First-principles data

r2SCAN predicts that monoclinic Zr6Ni2N [C2/m] has a formation energy of -0.7 eV per atom. LDA gives hexagonal Zr5Sn3 [P63/mcm] a formation energy of -0.6 eV per atom. As measured, it has a formation enthalpy of -570 kJ/mol. r2SCAN predicts that rhombohedral Al2Ti5N3 [R-3m] (spin polarisation off) has a formation energy of -1.4 eV per atom. r2SCAN predicts that orthorhombic Sc5Rh2Al4 [Pbam] has a formation energy of -0.7 eV per atom. r²SCAN+rVV10 predicts that orthorhombic Mo7ReS16 [Amm2] has a formation energy of -0.9 eV per atom. r2SCAN gives tetragonal YCu4Zn8 [I4/mmm] a formation energy of -0.2 eV per atom. r2SCAN predicts that trigonal RaGe4O9 [P321] has a formation energy of -2.1 eV per atom. r2SCAN predicts that tetragonal CuAl2AsSe2 [I-4m2] has a formation energy of -0.7 eV per atom. r2SCAN gives monoclinic Sc3TeSe [P21/m] a formation energy of -1.2 eV per atom. HSE06 predicts that monoclinic TlTaO3 [C2/m] has a formation energy of -2.3 eV per atom. r2SCAN predicts that orthorhombic AlS [Pnnm] has a formation energy of -1.0 eV per atom. r2SCAN predicts that Nb3Sb [I-42m] has a formation energy of -0.2 eV per atom. r2SCAN gives monoclinic Zr5Ge4 [P21/c] (spin polarisation off) a formation energy of -0.9 eV per atom. r2SCAN gives rhombohedral Sc4SbS3 [R-3m] a formation energy of -1.8 eV per atom. HSE06 gives monoclinic SiCCl3F3 [C2/m] a formation energy of -1.5 eV per atom. r²SCANh predicts that orthorhombic Ag8CoSn3Te4S8 [Fmm2] has a formation energy of -0.2 eV per atom. r²SCAN+rVV10 gives AgPd8Se15 [R3] a formation energy of -0.3 eV per atom. r²SCAN+rVV10 predicts that CdI2-type ZrSe2 has a formation energy of -1.6 eV per atom. r²SCAN+rVV10 gives orthorhombic SnS [Pnma] (spin polarisation off) a formation energy of -0.5 eV per atom. As measured, SnS (orthorhombic, Pnma) has a formation enthalpy of -101 kJ/mol. r²SCAN+rVV10 predicts that orthorhombic ZnSnSbP [I212121] has a formation energy of -0.1 eV per atom. r²SCANh predicts that rhombohedral NaY18Cu5Si6S42 [R3] has a formation energy of -1.8 eV per atom. r²SCAN+rVV10 predicts that hexagonal Sc3RhAl3Ge2 [P-62m] has a formation energy of -0.9 eV per atom. r2SCAN predicts that Sr6Mg23 [Fm-3m] has a formation energy of -0.1 eV per atom. HSE06+D3 predicts that monoclinic Cu2ZnSiTe2S2 [C2] has a formation energy of -0.4 eV per atom.